Calculated properties

- cubic K2MoO6Zr in No. 225: r2SCAN volume 13.1 Å³/atom
- elpasolite Cl6Cs2LaLi: r2SCAN electronic permittivity 2.83
- Ba2CaHg2 in I4/mmm: r2SCAN formation energy -0.47 eV/atom
- PtSi2As2 in Pmmn: HSE06 with spin-orbit coupling calculated band gap 1.15 eV
- tetragonal H3PtSr in No. 140: PBEsol with the coupling to phonons Sommerfeld coefficient γ 2.46 mJ/(mol K²)
- monoclinic GeI4Sr in No. 11: r²SCAN+rVV10 density-of-states mass of the electrons 2.13 mₑ, electron mass in the lightest direction 0.24 mₑ, electrons' distance to the next band at their edge 0.21 eV, density-of-states mass of the holes 7.19 mₑ, hole mass in the lightest direction 1.29 mₑ, hole mass in the heaviest direction 16.57 mₑ
- 1T-HfTe2 in No. 164: PBE with spin-orbit coupling inversion energy by PBE (negative if inverted) 0.05 eV
- monoclinic NbO6TiY in No. 14: r2SCAN (remark: without LO-TO splitting) highest zone-center phonon 865 cm-1
- hexagonal BSi2Tc3Zr3 in No. 189: PBEsol, fully quasi-harmonic mean linear thermal expansion at 300 K in the full quasi-harmonic approximation by PBEsol 6.5 10⁻⁶/K
- monoclinic AuHS in No. 12: r²SCAN, of the electrons alone birefringence 0.435, refractive index 2.334
- orthorhombic PdZnZr4 in No. 65: r2SCAN width of the hyperbolic range of photon energy 0.00 eV, chroma C* 2, lightness L* 81, redness a* -2, yellowness b* -1, least plasma energy over polarisations 2.66 eV
- tetragonal H4RbSc in No. 123: r2SCAN density 2.23 g/cm³, energy above competing phases 156 meV/atom, cohesive energy 2.68 eV/atom
- rhombohedral H3ScTi in No. 160: phonons alone in r²SCAN, at 300 K mean free path of electrons at 300 K in r2SCAN 3.6 nm
- tetragonal ordered MgPd2Ge0.5Si0.5 in No. 123: r2SCAN share of sunlight that a flat surface absorbs 32 %, plasmonic quality −ε1/ε2 at 800 nm 4.37, reflectance at 800 nm 90 %, transmittance of daylight through a film 10 nm thick 69 %, contrast of the reflectance between polarisations at 800 nm 2 points
- TiPb in P6/mmm: a learned potential, which relaxed it where DFT didn't volume, as a learned potential alone relaxes it 23.11 Å³ per atom, formation energy, as a learned potential alone relaxes it -0.068 eV per atom, energy above rivals, as a learned potential alone relaxes it 70 meV per atom
- tetragonal Mo2Ti3Zn in No. 123: r2SCAN magnetic moment 0.00 μB/atom
- hexagonal GeHf2Mo3 in No. 194: r2SCAN magnetic moment 0.00 μB/atom
- orthorhombic ordered Mg0.5Cd0.5SnO3 in No. 38: a calculation of effective masses (r²SCAN on HSE06's structure, without spin-orbit coupling) (remark: or more) hole mass in the heaviest direction 50 mₑ
- PbI2 in Pn-3m: r²SCAN+rVV10 formation energy -0.43 eV/atom [observed: PbI2 (trigonal, P-3m1): formation enthalpy = -175.5 kJ/mol (298 K)]
- tetragonal LiRbSe in No. 129: r²SCAN+rVV10 volume 26.0 Å³/atom
- triclinic Br6Cl2TaTl in No. 2: r2SCAN electronic permittivity 4.90
- PbSb2O6-type CaSb2O6 in P-31m: DD-r²SCANH with spin-orbit coupling calculated band gap 6.39 eV [observed: band gap = 3.6 eV (layered structure)]
- cubic Ca2Pt in No. 225: r²SCAN+rVV10 density 5.56 g/cm³, energy above competing phases 16 meV/atom, cohesive energy 4.27 eV/atom, states at Fermi level 0.21 per eV per atom
- tetragonal In8Sc in No. 139: r2SCAN formation energy -0.09 eV/atom
- Rb2GeBr2Cl2 in Fmm2: r²SCAN, of the electrons alone, at long wavelengths birefringence 0.124, refractive index 1.915
- monoclinic HfNa2Se3 in No. 12: HSE06 calculated least direct gap 2.56 eV
- trigonal B4Cd2Hf3 in No. 164: r²SCAN+rVV10, from the optical spectrum plasma energy of the free electrons 3.59 eV
- ThOs(CN)6 in P312: r²SCAN+rVV10 volume 18.8 Å³/atom
- monoclinic LiP in No. 14: r2SCAN volume 15.7 Å³/atom [observed: volume = 15.58 Å³/atom (diffraction)]
- trigonal F6HfLi2 in No. 162: r2SCAN density 5.21 g/cm³, energy above competing phases -15 meV/atom, cohesive energy 5.36 eV/atom
- tetragonal ordered Na0.5Li0.5AlTe2 in No. 82, carriers: holes: PBEsol, with HSE06's band energies hole mobility from full matrix elements, along the best axis 94 cm²/(V s), hole mobility in the basal plane, where the crystal is tetragonal, trigonal or hexagonal 57 cm²/(V s), hole mobility along c, where the crystal is tetragonal, trigonal or hexagonal 94 cm²/(V s), weighted hole mobility, the mobility times the density-of-states mass to the power 3/2 36 cm²/(V s), momentum relaxation time of holes 27 fs, size of the Seebeck coefficient with 10¹⁸ holes per cm³, by that model 390 μV/K
- triclinic F3InK in No. 2: r2SCAN magnetic moment 0.00 μB/atom